Calculations on α-cristobalite germanium dioxide with DFT (r2SCAN) yield an a-axis lattice thermal conductivity at 300 K (r2SCAN, phonon BTE) of 5.32 W/mK, a lattice contribution to the thermal conductivity along b at 300 K (Boltzmann transport, r2SCAN meta-GGA) of 5.32 W/mK, a lattice thermal conductivity along the c axis at 300 K (BTE, r2SCAN) of 8.81 W/mK, a MFP below which phonons contribute 50% of κ_lat at 300 K (r²SCAN, BTE) of 14.3 nm, an isotropic average of the lattice thermal conductivity tensor at 300 K without isotopic disorder (phonon Boltzmann equation, r2SCAN meta-GGA) of 6.56 W/mK and a four-phonon scattering fraction for heat-carrying modes at 300 K from the Boltzmann transport equation with r2SCAN of 34.4 %. Measurements on GeO2 (P42/mnm) find a thermal conductivity of 52.9 W/(m K) (film, 1100 nm, along c, 300 K, time-domain thermoreflectance).

Calculations on Mg2Al2S5 (P-3m1) (temperature: 300) with HSE06+D3 yield a HSE06 lattice thermal conductivity κ_lat in the c direction at 300 K from the phonon Boltzmann equation of 2.19 W/mK.

With DFT (r2SCAN), we obtain for Ti3C2Sb (P63/mmc) a formation energy from the elements of -0.85 eV/atom.

With DFT (r2SCAN), we obtain for monoclinic BiO4Zr (P2/c) a calculated Eg of 0.21 eV.

With Meep, on r2SCAN, we obtain for orthorhombic AgCaSb (Pnma) (gap: own, wavelength: 365, period: 100, width: 30, height: 150) a 365 nm extinction ratio as a wire-grid polarizer of 34.0 dB and a WGP transmission T (λ = 365 nm) of 66 %.

Calculations on orthorhombic Ag2CsNbSe4 (Ama2) with r2SCAN+rVV10 yield a formation energy from the elements of -0.80 eV/atom.

Calculations on joegoldsteinite (manganese thiochromite) with DFT (r2SCAN) yield a crystal density of 3.69 g cm⁻³, an energy relative to the most stable decomposition products of -27 meV per atom and an atomization energy per atom of 4.25 eV/atom.

With Boltzmann equation in the hybrid HSE06, we obtain for monoclinic Ca2O8Ru3 (C2/m) (remark: without scattering by spins, k-mesh untested) a maximum-to-minimum directional phonon thermal conductivity ratio at 300 K from HSE06 of 2.06, a phonon thermal conductivity κph at 300 K in the direction of poorest heat conduction, calculated with HSE06 of 7.74 W/mK and an orientationally averaged κph at T = 300 K from the BTE with HSE06 force constants of 11.62 W/mK.